DFT results

Q: What does DFT (PBEsol) give for the (1 0 0) LaScAl2O6 surface [Imm2, orthorhombic] (10.6 Å slab) (remark: doubtful: the cells may differ in a second way, such as a distortion that only some of them made, so their differences needn't come from the stated change)?
A: The E_vac − E_VBM is 5.65 eV.

Q: What does PBEsol+DMFT give for a neutral vanadium antisite on the Mo site (next to 6 Te) in ordered MoVS2.5Te1.5 [P3m1, trigonal] (36 atoms/cell)?
A: The largest local d moment surviving at long times in the paramagnet is 0.664 μ_B and the largest equal-time local magnetic moment of any d shell is 1.954 μ_B.

Q: What does HSE06 hybrid DFT give for a sheet of alpha-SnSe [Pnma] (2 layers)?
A: The E_vac − E_VBM is 4.73 eV.
As measured, SnSe (orthorhombic (GeS-type, Pnma)) has an ionisation energy of 4.92 eV ((100) face, XPS secondary cut-off).

Task: estimate the r2SCAN meta-GGA result for Ga-site Hg in GaBP2 [Pmc21, orthorhombic] (1 out of 8).
Answer: substitution energy E_sub 1.99 eV

Task: estimate the DFT (PBEsol) result for Co3NiCu2 [P-6m2, hexagonal] (remark: without LO-TO splitting).
Answer: highest-frequency Γ mode without LO–TO splitting 300 cm^-1

Task: estimate the r2SCAN meta-GGA result for MgAgInS3 [Cm, monoclinic].
Answer: density ρ 3.973 g/cm^3, ⟨dNN⟩ 2.451 Å, lattice parameter along the a axis 13.50 Å, lattice parameter b 4.052 Å, cell parameter along the c axis 5.796 Å and conventional unit cell angle β 115.2 °

Q: What does optPBE-vdW give for ordered Ba4RhAs0.5P0.5 [P-1, triclinic] (remark: doubtful: it includes the strain energy of another functional's geometry)?
A: The formation energy referenced to the C2/m phases of Ba4RhP and Ba4RhAs is 0.553 meV atom⁻¹.

Task: estimate the r2SCAN meta-GGA result for Np substituting for U in K2UO4 [I4/mmm] (1 in 5).
Answer: net spin magnetisation per cell 0.998 μ_B and maximum local spin moment 1.233 μ_B

Task: estimate the DFT (PBEsol) result for SrPb3 [Pm-3m, cubic].
Answer: Poisson's ratio νH in the Hill approximation 0.261, longitudinal sound velocity vl (polycrystalline) 2.740 km s⁻¹, polycrystalline shear wave velocity 1.557 km s⁻¹ and θD from the mean sound velocity 165.5 K
Experiment gives SrPb3 (Pm-3m) a Debye temperature of 135 K (by heat capacity, on a polycrystal).

Q: What does HSE06 hybrid DFT give for Ge3C [R-3m]?
A: The theoretical E_gap is 0.00 eV.

Q: What does MACE-MPA-0 (machine-learned potential) give for FeCoPd4Ni5 [Cm]?
A: The E_f is 0.00 eV per atom.

Q: What does r2SCAN meta-GGA give for a neutral Ge vacancy (next to 5 Ge, 4 Nb and 1 Ti) in TiNb2Ge6 [C222, orthorhombic] (36 atoms/cell)?
A: The near-Fermi-level density of states (DOS, window half-width ≈ 0.4 eV) is 0.372 states/eV per atom.

Q: What does HSE06 hybrid DFT give for Al-site Cd (site 3 of 3) in HfNi4Al3 [P4/mmm, tetragonal] (1 out of 12)?
A: The near-Fermi-level density of states (DOS, window half-width ≈ 0.4 eV) is 0.379 states/eV per atom.

Task: estimate the HSE06 hybrid DFT result for Cr-site Mn in CrWN2 [Cm, monoclinic] (1 out of 8).
Answer: net spin magnetisation per cell 1.626 μ_B and maximum local spin moment 4.239 μ_B

Task: estimate the DFT (PBEsol) result for Fe-site Zn in Mn3FeAl4 [P4/mmm, tetragonal] (1 out of 4).
Answer: lattice parameter along the a axis 2.775 Å, cell parameter along the c axis 13.01 Å, average nearest-neighbor distance at the 8-coordinate dopant site 2.536 Å and ΔV/V (per-atom volumes) 2.534 %

Q: What does SevenNet-0 (machine-learned potential) give for Y5Ir4Ni [P4/mmm, tetragonal] (remark: without LO-TO splitting)?
A: The highest-frequency Γ mode without LO–TO splitting is 199 cm^-1.

Task: estimate the BEEF-vdW result for Fe3Co2 [I4/mmm, tetragonal] (remark: doubtful: it includes the strain energy of another functional's geometry).
Answer: E_f -0.05 eV per atom

Task: estimate the vdW-DF3-opt1 result for a (110) film of TiMoGe4 (about 8 Å thick (on the ordered crystal's own axes)).
Answer: workfunction 4.40 eV

Q: What does r2SCAN meta-GGA give for Hf2Mo2C3Si [P3m1, trigonal]?
A: The lattice parameter along the a axis is 3.192 Å and the cell parameter along the c axis is 22.93 Å.

Q: What does r2SCAN meta-GGA give for a (010)-cut slab of Fe2Zr3Si4 (≈8-Å-thick layer with the outermost Fe substituted by Mn, indices in the ordered crystal's lattice basis) (remark: doubtful)?
A: The workfunction is 4.28 eV.

Q: What does rev-vdW-DF2 give for orthorhombic InS [Pnnm]?
A: The theoretical largest eigenvalue gap in the neighborhood of the Fermi level is 0.817 eV and the theoretical HOMO-LUMO energy gap ΔEHL is 0.817 eV.
Measurements on InS (Pnnm) find a band gap of 2.11 eV (orthorhombic, single crystal, 10 K, optical absorption).

Task: estimate the r2SCAN meta-GGA result for Ba-site K (site 1 of 2) in Ba3LaTe4 [Cmmm, orthorhombic] (1 out of 12).
Answer: substitution energy E_sub 0.68 eV

Q: What does BEEF-vdW give for LaY2Li3 [P4/mmm, tetragonal]?
A: The cell volume per atom is 26.7 Å^3/atom.

Task: estimate the MS-B86bl result for S-site Bi (next to 1 Ag, 2 Y and 1 Zr) in YAgZrS4 [Imma, orthorhombic] (1 out of 16) (remark: doubtful: it includes the strain energy of another functional's geometry).
Answer: substitution energy E_sub 3.77 eV

Q: What does DFT (PBEsol) give for Pd3InSn [C2/m, monoclinic]?
A: The E_f is -0.49 eV per atom.

Q: What does HSE06 hybrid DFT give for Si3Ge2Sn [Cm, monoclinic]?
A: The theoretical E_gap is 0.72 eV.

Q: What does HISS give for a neutral Hf vacancy in HfNbRh6 [P4/mmm, tetragonal] (32 atoms/cell)?
A: The near-Fermi-level density of states (DOS, window half-width ≈ 0.4 eV) is 0.503 states/eV per atom.

Task: estimate the r²SCAN+rVV10 result for the (1 1 0) L21 MnRh2Al surface (4.2 Å slab) (remark: doubtful).
Answer: spin polarisation near the Fermi level 27.14 %

Q: What does MS-B86bl give for the (11-20) Sr2PtAl surface [R3m, rhombohedral] (6.5 Å slab)?
A: The workfunction is 2.67 eV.

Q: What does DFT (PBEsol) give for the (110) surface of Fr5Br2I3 [C2/m] (15.2 Å film)?
A: The electron affinity χ is 1.86 eV.

Q: What does HISS+SOC give for SrAgBiSe3 [P21/m, monoclinic]?
A: The electron effective mass is 0.30 m₀.

Task: estimate the r2SCAN meta-GGA result for the (11-20) surface of Ti2Fe3Sb2 [R3m] (4.2 Å film).
Answer: ⟨dNN⟩ 2.280 Å, film thickness measured between the outermost atomic centers 2.668 Å and minimum nearest-neighbour distance 2.060 Å